Formula  Space group  System  experiment  Theory  Remark  Calculated band gap [eV]
β-gallium oxide  #12  uniaxial strain ε = -2.4% along [100]  unstrained Ga2O3 (β, C2/m): band gap = 4.7 eV  HSE06 hybrid DFT  -  4.18
magnesium telluride (MgTe)  #216  under uniaxial strain of +2.4% in the [001] direction, other dimensions fixed  unstrained MgTe (F-43m): band gap = 3.6 eV  DSH  -  3.57
N2SeZr2  #194  +1% equibiaxial strain in (0001), other strain components zero  -  HSE06 hybrid DFT  -  1.15
S3Se2TeZn6  #156  +1.5% equibiaxial strain in (0001), other strain components zero  -  r2SCAN meta-GGA  -  0.82
InSiTe3  C2/m  -  -  r2SCAN+SOC  -  0.66
AlBa2Mg2  #12  -  -  DFT (PBEsol)  -  0.00
ordered In0.25Ga0.75P0.25As0.75  #160  uniaxial strain ε = +1% along [1-100]  -  r2SCANh  -  0.95
CHf2  #162  -  -  rVV10  -  0.00
InIr2Mg  #225  -  -  DFT (PBEsol)  -  0.00
ordered Na0.5Li0.5AuF4  #12  -  -  HSE06 hybrid DFT  -  4.52
Cl6CuNa2Sn  #146  -  -  DFT (PBEsol)  -  0.00
As2Ga2In5P5  #160  under 1 GPa pressure  -  GW (G₀W₀@PBE)  -  0.91
TaNb3AsBi3  Pmm2  +1.2% uniaxial strain along [010]  -  HISS  -  0.00
NiSc2Tl  #123  -  -  r2SCAN meta-GGA  -  0.00
Ca3SSe2  P-3m1  at 2 GPa  -  HSE06 hybrid DFT  -  2.98
Al3AsSb2  #186  -  -  HISS  -  1.38
zinc peroxide (ZnO2)  #205  -  ZnO2 (Pa-3): band gap = 4.6 eV (nanostructure, optical absorption)  DSH  doubtful: the step to a band edge, which was taken from another method's bands, may not hold here  5.82
NiV2  #164  -  -  HISS+SOC  -  0.00
zinc metasilicate (ZnSiO3)  #72  -  -  RS-DDH  -  7.42
B3 beryllium sulfide  -  under biaxial strain of -2% in the (110) plane  unstrained BeS (F-43m): band gap = 5.5 eV  HSE06 hybrid DFT  -  3.89
GeSb3  #166  -  -  HSE06 hybrid DFT  -  0.00
beta-aluminum titanate  #63  uniaxial strain ε = -1.2% along [010]  -  HSE06 hybrid DFT  -  4.74
CaFe2Si2  #139  uniaxial strain ε = +2% along [100]  -  SCAN+rVV10  -  0.00
Cs2NaTaTe4  #121  -  -  MN12-SX  -  2.02
zirconium disulfide (ZrS2)  #186  uniaxial strain ε = +3.6% along [0001]  unstrained ZrS2 (C6, P-3m1): band gap = 1.68 eV (indirect)  DD-r2SCANH  doubtful: the step to a band edge, which was taken from another method's bands, may not hold here  2.07
HgZn3Se4  R3m  -  -  TASK  -  1.36
HgSe2Sn  #123  -  -  HSE06 hybrid DFT  -  0.00
ordered RuGe0.5Sn0.5  #123  -  -  HSE06 hybrid DFT  -  0.00
PtSSe  P2/m  -  -  rVV10  -  0.00
CaMg5P4  #164  -  -  mBEEF  -  1.95
Al2As3Ga  #119  under biaxial strain of -2.4% in the (110) plane  -  HSE12  -  2.07
CaAl2Si2-type BaCd2As2  P-3m1  -  band gap = 0.73 eV (powder, photoluminescence)  r2SCAN meta-GGA  -  0.71